{"formula": "GdPd₂Ga", "sg": "No. 62", "xc": "r2SCAN", "enthalpy of formation [eV atom⁻¹]": -0.89}
{"formula": "CuBr-IV", "xc": "HSE06", "computed energy gap [eV]": 2.52, "experiment": "CuBr (F-43m): band gap 3.07 eV (1.6 K)"}
{"formula": "Mg2MnO3", "sg": "P-3m1", "xc": "PBEsol+DMFT at 600 K, paramagnetic", "largest single-axis instantaneous local moment from dynamical mean-field theory [μB]": 4.85, "largest screened local moment along one axis from paramagnetic DMFT [μB]": 4.8, "paramagnetic bandgap Eg calculated with DMFT [eV]": 3.9}
{"formula": "BiCoO₃", "sg": "No. 14", "xc": "r2SCAN+U", "computed energy gap [eV]": 0.00, "experiment": "BiCoO3 (tetragonal perovskite, P4mm): band gap 1.7 eV (powder, soft X-ray emission and absorption)"}